[PBEsol] Cd2ZnSSe2 (space group Cm), +2% (100) biaxial strain: volume = 25.4 Å³/atom
[PBEsol] Pb5SSe2Te2 (space group R3m), -1.2% (0001) biaxial strain: volume = 29.4 Å³/atom
[PBE+D3(BJ)] In5GaTe2Se4 (space group P3m1), uniaxial strain ∥ [11-20]: +1%: volume = 30.4 Å³/atom
[PBE+D3(BJ)] WReS2Se2 (space group Pm): volume = 18.4 Å³/atom
[MACE-MPA-0 (machine-learned potential)] ScInGa2O6 (space group R3): volume = 11.2 Å³/atom
[SevenNet-l3i5 (machine-learned potential)] SiSn (space group P3m1), -1% (0001) biaxial strain: volume = 27.7 Å³/atom
[PBEsol] In3BP2As2 (space group Pmm2): volume = 22.5 Å³/atom
[EAM (force field)] AlW2Mo3 (space group Pm), +2% (100) biaxial strain: volume = 16.6 Å³/atom
[PBE] InGa3Sb4 (space group P3m1), +1.5% (0001) biaxial strain: volume = 32.7 Å³/atom
[PBE+rVV10L] Re2Se3Te (space group P3m1): volume = 21.6 Å³/atom
[MACE-MPA-0 (machine-learned potential)] Ca3GeSe4 (space group Pmmm): volume = 25.8 Å³/atom
[PBEsol] TiNbV2N4 (space group P3m1): volume = 10.8 Å³/atom
[RPBE] ZrTi2N2O (space group I4mm), +1% (100) biaxial strain: volume = 11.1 Å³/atom
[PET-OMat-S+D3(BJ) (machine-learned potential)] In8N5P3 (space group P3m1), +1.5% (0001) biaxial strain: volume = 19.4 Å³/atom
[PBEsol] Sr3HfSnO7 (space group I4mm), +0.75% (001) biaxial strain: volume = 14.5 Å³/atom
[LDA] GeSi2N4 (space group Pm): volume = 10.9 Å³/atom
[PBEsol] GeC3O8 (space group C2), +3% (001) biaxial strain: volume = 9.2 Å³/atom
[r2SCAN] tetragonal GeS2 (space group I-42d): volume = 24.3 Å³/atom; vs lab value: volume 22.88 Å³/atom (diffraction)
[PET-MAD-S 1.6+D3(BJ) (machine-learned potential)] cubic Ba2BiTaO6, uniaxial strain ∥ [001]: -0.75%: volume = 15.7 Å³/atom
[MACE-MPA-0 (machine-learned potential)] TiVO4 (space group P21/m), -3% biaxial strain in the (100) plane: volume = 16.3 Å³/atom
[WC] B2 MgY: volume = 26.6 Å³/atom; vs lab value: volume 27.20 Å³/atom (diffraction)
[MACE-MPA-0 (machine-learned potential)] 2H-AlP: volume = 20.8 Å³/atom
[r2SCAN] SnSi2O6 (space group C222): volume = 16.2 Å³/atom
[PBEsol] Ag2TaNbO6 (space group R3), -1.5% biaxial strain in the (0001) plane: volume = 11.8 Å³/atom
[SevenNet-0 (machine-learned potential)] LuSc3Ga2Al2O12 (space group R3), uniaxial strain ∥ [0001]: +2.4%: volume = 10.8 Å³/atom
[PBE] Na2CuNbO4 (space group P-6m2), at 1.5 GPa: volume = 13.5 Å³/atom
[GFN1-xTB (tight binding)] PbSi3Ge4 (space group P-4m2): volume = 25.1 Å³/atom
[PBEsol] TiMoCo4 (space group F-43m), uniaxial strain ∥ [111]: +0.5%: volume = 11.7 Å³/atom
[PBEsol] CaHgC2O6 (space group R-3): volume = 12.2 Å³/atom
[SevenNet-l3i5 (machine-learned potential)] TaIrCoNi (space group Pmmm): volume = 13.3 Å³/atom
[SevenNet-0 (machine-learned potential)] TaMnIrAl (space group F-43m): volume = 14.5 Å³/atom
[PBE+D3(BJ)] NbWS2Se2 (space group P-6m2): volume = 19.2 Å³/atom